Calculated properties

w-boron nitride, under uniaxial strain of -2.4% in the [1-100] direction / PET-OMat-S (machine-learned potential) / cell volume per atom 5.8 Å³/atom; vs experiment: unstrained BN (F-43m): volume 5.91 Å³/atom (diffraction)
indium gallium aluminum arsenide In3Ga2Al2As7 (space group R3m) / GGA-PBEsol / formation enthalpy -0.27 eV/atom
molybdenum(IV) telluride (space group P-6m2) / rVV10 / theoretical band gap 0.73 eV; vs experiment: MoTe2 (2H, P63/mmc): band gap 1.0 eV
cadmium(II) sulfide (space group R3m) / r²SCAN / cell volume per atom 25.4 Å³/atom; vs experiment: CdS (F-43m): volume 24.81 Å³/atom (diffraction)
Ta-W-Al compound TaWAl (space group Fmm2) / MACE-MPA-0 (machine-learned potential) / formation enthalpy -0.10 eV/atom
rubidium strontium tin selenide Rb2SrSn2Se4 (space group C2/m) / r²SCAN / average distance d_avg from Sn to the 3 nearest atoms 2.741 Å
zinc-blende HgSe (space group F-43m) / HSE03 / theoretical band gap 0.00 eV; vs experiment: band gap 0.0 eV (zero-gap material)
Pb2Cs2I3Cl2Br (space group Amm2) / r²SCAN (remark: doubtful: the cell and its end members may not have kept one structure) / E_mix (ref. Cs2Pb2Cl5Br and Cs2Pb2I5Br, both Amm2) 7.645 meV per atom
Sc-Pb compound ScPb (space group Cmcm) / PET-OMAD-S (machine-learned potential) / cell volume per atom 24.5 Å³/atom
Mg-Pt-In compound MgPt2In (space group I4/mmm) / LAK (remark: doubtful: it includes the strain energy of another functional's geometry) / formation enthalpy -0.72 eV/atom
CuAg2AsTe4 (space group I-4), ε_biax = +2% in the (110) plane, all other strains zero / TM / theoretical band gap 0.00 eV
Pd2S2IBr3 (space group Pm) / r²SCAN+rVV10 / theoretical band gap 0.00 eV
AlB2PAs2 (space group Imm2), under uniaxial strain of -2% in the [010] direction / GGA-PBEsol / E(ε) − E(0) 4.356 meV per atom / σ (uniaxial, tension positive) -4.441 GPa
yttrium rhodium lead silicide Y4Rh4PbSi3 (space group I4mm) / r²SCAN / cell volume per atom 19.9 Å³/atom
BaAgP (space group Cmcm) / HSE / lattice parameter along the a axis 4.507 Å / length of lattice vector b 7.807 Å / c 8.930 Å / mass density 5.838 g/cm3 / mean NN distance 2.877 Å / average distance d_avg from Ag to the 3 nearest atoms 2.602 Å
barium silicofluoride (space group Fm-3m), (001) biaxial strain, ε = +3% / r²SCAN+D3(BJ) (remark: without LO-TO splitting) / ω_max(Γ) 710 cm-1
dimagnesium silicate (space group I-42d) / r²SCAN (remark: without LO-TO splitting) / ω_max(Γ) 948 cm-1; vs experiment: Mg2SiO4 (spinel, Fd-3m): highest zone-centre phonon 837 cm⁻¹ (powder, micro-Raman)
Hf-Zr-Al compound Hf2Zr2Al3 (space group P6/mmm) / PET-OMat-S (machine-learned potential) / formation enthalpy -0.39 eV/atom
Ta-Nb-V-Al compound TaNb3V4Al4 (space group Pmm2), (001) biaxial strain, ε = +1% / GGA-PBEsol / lowest optical phonon frequency at Γ (imaginary shown as negative) 81.36 cm-1
Al2InB2N5 (space group Imm2) / GGA-PBEsol / theoretical band gap 2.07 eV
aluminium antimonide (space group Pa-3) / GGA-PBEsol (remark: doubtful: differences from other cells or methods may come from unequal k-meshes, smearings or other settings) / highest Γ-point phonon frequency of the simulation cell 298.6 cm-1
Cd3Hg3SeTe5 (space group P3m1) / GGA-PBEsol / theoretical band gap 0.00 eV
Zn3Hg3Se3STe2 (space group Cm) / GGA-PBEsol / B0 53 GPa
Ga4NP3 (space group Pmm2) / HSEsol (remark: without LO-TO splitting) / ω_max(Γ) 581 cm-1